DFT results

- rock-salt YS [Fm-3m]: DFT (PBEsol) DOS within ~0.2 eV of E_F 0.440 states/eV per atom, mean Fermi speed 8.951 10⁵ m/s, modulus of rigidity (Hill average) 47.32 GPa, Young's modulus (Voigt–Reuss–Hill average) 123.2 GPa, elastic constant C11 256.7 GPa, elastic constant C12 27.36 GPa [measured: shear modulus 48.88 GPa (NaCl type, polycrystal), Young's modulus 125.5 GPa (single crystal, isotropic average of ultrasonic single-crystal elastic constants), C11 250 GPa, C12 20 GPa]
- orthorhombic BaSrAl4Se4Te4 [#21]: GW (G0W0@HSE06) calculated E_g^dir 4.025 eV, 50th-percentile optical transition energy 6.808 eV
- orthorhombic Zr5C4O [#71]: SevenNet-0 (machine-learned potential) modulus of rigidity (Hill average) 127.9 GPa, Young's modulus (Voigt–Reuss–Hill average) 323.7 GPa, Poisson's ratio ν_H in the Hill approximation 0.266, speed of sound (longitudinal, polycrystalline) 7.781 km s⁻¹, shear sound speed (polycrystalline) 4.395 km s⁻¹, elastic Debye temperature θ_D 618.2 K
- cubic Mn3FeRu12 [#229]: PBEsol+DMFT largest long-lived d-shell local moment in the paramagnetic state 1.500 μB, largest instantaneous d-shell moment m_inst 2.531 μB, quasiparticle mass enhancement 1/Z 2.045